ZrHfNbN3 (space group P3m1), under biaxial strain of -1.5% in the (0001) plane by rev-vdW-DF2 → volume per atom 11.3 Å³/atom
silver gallium selenide (AgGaSe2) (space group Pmn2_1) by r²SCAN → volume per atom 25.2 Å³/atom; vs expt.: AgGaSe2 (I-42d): volume = 24.26 Å³/atom (diffraction)
HfScRh2Cu2Si4 (space group C222) by r²SCAN+SOC → volume per atom 14.7 Å³/atom
Ti3NbCN3 (space group Pmm2) by GFN1-xTB (tight binding) → volume per atom 8.8 Å³/atom
ilmenite-type lithium tantalate by PBEsol → volume per atom 11.1 Å³/atom; vs expt.: LiTaO3 (R3c): volume = 10.56 Å³/atom (diffraction)
BaSr3Mg2Sb4 (space group Cm) by LDA → volume per atom 33.3 Å³/atom
Hf2ZrVN4 (space group P3m1) by MACE-MPA-0 (machine-learned potential) → volume per atom 11.1 Å³/atom
HfPdSi (space group C2/m) by SOGGA → volume per atom 15.7 Å³/atom; vs expt.: HfPdSi (Pnma): volume = 16.05 Å³/atom (diffraction)
wurtzite zinc oxide (space group P6_3mc), under biaxial strain of -0.8% in the (11-20) plane by PBEsol → volume per atom 11.7 Å³/atom; vs expt.: unstrained ZnO (P63mc): volume = 11.90 Å³/atom (293 K, diffraction)
ordered Ga0.75Al0.25As0.5Sb0.5 (space group P3m1) by PET-MAD-S 1.6 (machine-learned potential) → volume per atom 25.8 Å³/atom
Hg3Be3Se4Te2 (space group P3m1) by PET-MAD-S 1.6 (machine-learned potential) → volume per atom 24.9 Å³/atom
PdAgO2 (space group Pmmm), under biaxial strain of +1% in the (001) plane by rev-vdW-DF2 → volume per atom 13.9 Å³/atom